Calculated properties

compound; space group; system; functional; result; observed
PNO; Cc, No. 9; +3% biaxial strain in (001), no Poisson relaxation; r2SCAN meta-GGA; theoretical smallest valence-to-conduction band gap at the same k-point 6.044 eV; -
NaYRuH₆; F4̄3m, No. 216; -; GW (G0W0@r2SCAN); theoretical smallest valence-to-conduction band gap at the same k-point 3.986 eV; -
AlInGa2Sb3As; Cm; -; HISS; theoretical smallest valence-to-conduction band gap at the same k-point 1.095 eV; -
LuCN₂F; Cmcm, No. 63; -; HSE06 hybrid DFT; theoretical smallest valence-to-conduction band gap at the same k-point 4.246 eV; -
Sr₂PdTeO₆; C2/m, No. 12; -; TASK; theoretical smallest valence-to-conduction band gap at the same k-point 1.746 eV; -
La₂NbAsO₈; I4̄m2, No. 119; (100)-plane biaxial strain: -1%; BEEF-vdW; theoretical smallest valence-to-conduction band gap at the same k-point 4.258 eV; -
Cd₂Zr₃O₈; C2/m, No. 12; -2.4% axial strain in the [001] direction; HSE06 hybrid DFT; theoretical smallest valence-to-conduction band gap at the same k-point 5.082 eV; -
zincblende Si₀.₅Ge₀.₅; -; +1.5% biaxial strain in (111), no Poisson relaxation; HSE06 hybrid DFT; theoretical smallest valence-to-conduction band gap at the same k-point 2.167 eV; -
RbCu₃SSe; P3m1, No. 156; -; rSCAN; theoretical smallest valence-to-conduction band gap at the same k-point 1.748 eV; -
ordered Cs₀.₅Rb₀.₅CaSb; P4mm, No. 99; -; HISS+SOC; theoretical smallest valence-to-conduction band gap at the same k-point 2.346 eV; -
Al₄N₃P; Pm, No. 6; +3% biaxial strain in (001), no Poisson relaxation; HISS; "theoretical smallest valence-to-conduction band gap at the same k-point 2.058 eV; elastic strain energy 26.04 meV/atom; mean in-plane normal stress in the tension-positive convention 10.69 GPa"; -
MgZn₂O₃; P3m1, No. 156; +3% biaxial strain in (0001), no Poisson relaxation; HSE06 hybrid DFT; theoretical smallest valence-to-conduction band gap at the same k-point 2.682 eV; MgZn2O3 (alloy, P63mc): band gap 3.99 eV (film, optical transmission)
InGaBP₃; P3m1, No. 156; (0001)-plane biaxial strain: -1%; MN15; theoretical smallest valence-to-conduction band gap at the same k-point 2.614 eV; -
ZnTiN₂; I4̄2d, No. 122; -; GLLB-SC; theoretical smallest valence-to-conduction band gap at the same k-point 3.984 eV; -
KLiSO₄; F4̄3m, No. 216; -; HSE06 hybrid DFT; theoretical smallest valence-to-conduction band gap at the same k-point 6.576 eV; -
AgHI₂; I4/mcm, No. 140; with the lattice vectors of KHI₂; DFT-LDA; theoretical smallest valence-to-conduction band gap at the same k-point 0.664 eV; -
CsY₂TlSe₄; P6̄m2, No. 187; -; GGA-PBEsol; theoretical smallest valence-to-conduction band gap at the same k-point 2.161 eV; -
Cd2PbS2Te; P3m1; -; HSE06 hybrid DFT; "theoretical smallest valence-to-conduction band gap at the same k-point 1.217 eV; hole eff. mass (directional harmonic avg.) 0.348 m0"; -
CsIn₄I₅; I4/m, No. 87; -; RS-DDH; theoretical smallest valence-to-conduction band gap at the same k-point 2.887 eV; -
ordered In₀.₄Al₀.₆As₀.₆P₀.₄; R3m, No. 160; -; RS-DDH; theoretical smallest valence-to-conduction band gap at the same k-point 2.058 eV; -
KRb3Sr4Bi4; I4mm; +1.2% biaxial strain in the (001) plane; optB88-vdW; theoretical smallest valence-to-conduction band gap at the same k-point 0.752 eV; -
SrCuSeF; P4/nmm, No. 129; with the lattice vectors of SrCuSF; PBE0; theoretical smallest valence-to-conduction band gap at the same k-point 3.618 eV; SrCuSeF (P4/nmm): band gap 2.8 eV (film, UV-vis-NIR optical transmission)
RbAuICl; Cm, No. 8; with the lattice vectors of KAuICl; GW (G0W0@HSE06); theoretical smallest valence-to-conduction band gap at the same k-point 6.460 eV; -
FeAsS; P21/c; at 3 GPa; HSE06 hybrid DFT; theoretical smallest valence-to-conduction band gap at the same k-point 1.667 eV; FeAsS (P21/c) at ambient pressure: band gap 0.78 eV
Li₂O; Fm3̄m, No. 225; +4.5% strain along the [111] axis, no transverse cell relaxation; GGA-PBEsol; theoretical smallest valence-to-conduction band gap at the same k-point 4.935 eV; -
In3GaP2Sb2; C2; -; evGW@r2SCAN; theoretical smallest valence-to-conduction band gap at the same k-point 0.945 eV; -
ordered K₀.₅Na₀.₅MgSi₂O₅F; C2/m, No. 12; -; HSE06 hybrid DFT; theoretical smallest valence-to-conduction band gap at the same k-point 7.175 eV; -
AlB₄N₅; R3m, No. 160; (0001)-plane biaxial strain: -1%; HSE06 hybrid DFT; theoretical smallest valence-to-conduction band gap at the same k-point 5.375 eV; -
ordered CdS₀.₂₅Se₀.₇₅; R3m, No. 160; (0001)-plane biaxial strain: +1%; TASK; theoretical smallest valence-to-conduction band gap at the same k-point 2.017 eV; -
ordered Cs₂PtSTe₀.₅Se₀.₅; Cm, No. 8; at 8 gigapascals; WC; theoretical smallest valence-to-conduction band gap at the same k-point 1.121 eV; -
Ga₄Al₂PSb₅; P3m1, No. 156; -; HSE06 hybrid DFT; theoretical smallest valence-to-conduction band gap at the same k-point 0.482 eV; -
ordered LiAlSe₀.₅S₁.₅; C2, No. 5; -; HISS; "theoretical smallest valence-to-conduction band gap at the same k-point 4.745 eV; G_VRH 24.28 GPa; Young's modulus (Voigt–Reuss–Hill average) 62.53 GPa; Hill-averaged Poisson ratio 0.288; polycrystalline P-wave velocity 5.736 km/s; isotropic aggregate VS 3.131 km/s"; -